crystal	symmetry	system	method	result	measured
Br4 Ca1 Li2	C2/m	-	r²SCANh	calculated electronic band gap 6.08 eV	-
C1 Sb1 Ti2	P6<sub>3</sub>/mmc	(11-20) surface plane, thickness t = 8.0 Å	DFT-PBEsol	surface energy per unit area 1.92 J/m²	-
O6 Si2 Zr1	C2/c	-	DFT (r2SCAN)	atomic volume 12.8 Å³ per atom	-
Ga1 Ni1 V1	P6<sub>3</sub>/mmc	-	DFT-PBEsol	wavenumber of the lowest-lying optical phonon at the Brillouin zone centre (negative if imaginary) 80.13 cm⁻¹	-
GdRu2Si2	I4/mmm	-	DFT-PBEsol	D(E) averaged from about 0.4 eV below to about 0.4 eV above E<sub>F</sub> 0.543 states/eV per atom; near-E<sub>F</sub> spin polarization -8.08 %; largest atomic spin magnetic moment 7.021 Bohr magnetons	ordered moment 6.98 μB (tetragonal ThCr2Si2-type, for Gd, 5 K, neutron powder diffraction)
Rh2Co3	R-3m	-	DFT-PBEsol	magnetic moment per atom 1.20 Bohr magnetons per atom	-
Cu1 S2 Y1	P2<sub>1</sub>/c	neutral H<sub>i</sub> center, 32-site supercell	DD-r²SCANH	calculated width of the largest electronic gap close to E<sub>F</sub> 1.286 eV; calculated HOMO-LUMO gap 0.951 eV; net spin magnetisation per cell 1 Bohr magnetons; largest atomic spin magnetic moment 0.206 Bohr magnetons	-
As2 La4 S1 Te1	Imma	(110) surface plane, thickness t = 9.2 Å	DFT (r2SCAN)	average nearest-neighbor distance ⟨d<sub>NN</sub>⟩ 2.988 angstrom; height difference between the highest and lowest nuclei in the film 6.924 angstrom; minimum interatomic distance 2.853 angstrom	-